Calculated properties

At the r2SCAN meta-GGA level, CaLuIr3Al (P-6m2) shows an enthalpy of formation of -0.82 eV atom⁻¹.

At the r2SCAN meta-GGA level, LuCuMo2O8 (P-1) shows an enthalpy of formation of -2.30 eV atom⁻¹.

At the r2SCAN meta-GGA level, K3Ag3P2 (R-3m) shows an enthalpy of formation of -0.41 eV atom⁻¹.

According to r2SCAN meta-GGA, Ca5(O2)4Cl2 (C2) has an enthalpy of formation of -2.25 eV atom⁻¹.

At the r2SCAN meta-GGA level, Au2HgIn3 (Pn-3m) shows an enthalpy of formation of -0.23 eV atom⁻¹.

At the DFT (PBE) level, Zr3Si6C6N4 (P-3m1) shows an enthalpy of formation of -0.67 eV atom⁻¹.

At the r2SCAN meta-GGA level, TiZnGa2 (P42/mmc) shows an enthalpy of formation of -0.41 eV atom⁻¹.

Experiment gives BN (P63mc) a formation enthalpy of -263.2 kJ/mol (powder, 298.15 K, fluorine bomb calorimetry). According to vdW-DF-cx, wurtzite boron nitride has an enthalpy of formation of -1.34 eV atom⁻¹.

At the r2SCAN meta-GGA level, LaYNb2O8 (C2) shows an enthalpy of formation of -3.43 eV atom⁻¹.

According to r2SCAN meta-GGA, Ba2Ag4HgAl5 (Amm2) has an enthalpy of formation of -0.30 eV atom⁻¹.

According to r2SCAN meta-GGA, CsPbBiF6 (Cmcm) has an enthalpy of formation of -2.67 eV atom⁻¹.

According to HSEsol, K2HgSnAs2 (Ibam) has an enthalpy of formation of -0.28 eV atom⁻¹.